Simulation summary

Q: What does r²SCAN give for SrY$_{2}$Si$_{3}$O$_{10}$ in P-1, triclinic?
A: The bulk modulus is 98 GPa.

Q: What does r2SCAN+U give for Ga2VO4 in P4122?
A: The bulk modulus is 203 GPa.

Task: estimate the r²SCAN result for lead magnesium oxide (Pb$_{2}$MgO$_{5}$) in Cmcm, orthorhombic.
Answer: bulk modulus 117 GPa

Q: What does r²SCAN give for intermetallic WMo in Fd-3m, cubic?
A: The bulk modulus is 298 GPa.

Task: estimate the r²SCAN result for zirconium cobalt arsenide (Zr$_{6}$CoAs$_{2}$) in P-62m, hexagonal.
Answer: bulk modulus 131 GPa

Q: What does r²SCAN give for mercury thallium telluride (HgTl$_{5}$Te$_{2}$) in Pbam, orthorhombic?
A: The bulk modulus is 27 GPa.

Task: estimate the r2SCAN+U result for magnesium vanadium oxide (MgV$_{2}$O$_{4}$) in I4$_{1}$/a, tetragonal.
Answer: bulk modulus 177 GPa

Q: What does r2SCAN+U+rVV10 give for calcium molybdenum oxide (Ca$_{3}$Mo$_{2}$O$_{7}$) in Cc, monoclinic?
A: The bulk modulus is 159 GPa.

Task: estimate the r2SCAN+rVV10 result for barium lanthanum palladium oxide (BaLa$_{2}$PdO$_{5}$) in P4/mbm, tetragonal.
Answer: bulk modulus 127 GPa

Task: estimate the r²SCAN result for HfNi5 in F-43m.
Answer: bulk modulus 205 GPa

Task: estimate the r2SCAN+rVV10 result for zirconium niobium carbide (Zr$_{2}$Nb$_{2}$C$_{3}$) in C2/m, monoclinic.
Answer: bulk modulus 211 GPa

Task: estimate the r²SCAN result for Zr4GaN2 in Cmcm.
Answer: bulk modulus 176 GPa

Q: What does r²SCAN give for AgCuCdSiS$_{4}$ in I-4, tetragonal?
A: The bulk modulus is 73 GPa.

Task: estimate the r²SCAN result for CuNi4Se8 in F-43m.
Answer: bulk modulus 64 GPa

Task: estimate the r²SCAN result for perovskite Ti$_{3}$AlC.
Answer: bulk modulus 162 GPa
Experimentally, it has a bulk modulus of 140.4 GPa (powder).

Task: estimate the r2SCAN+rVV10 result for manganese vanadium oxide (Mn$_{2}$V$_{3}$O$_{8}$) in C2/m, monoclinic.
Answer: bulk modulus 160 GPa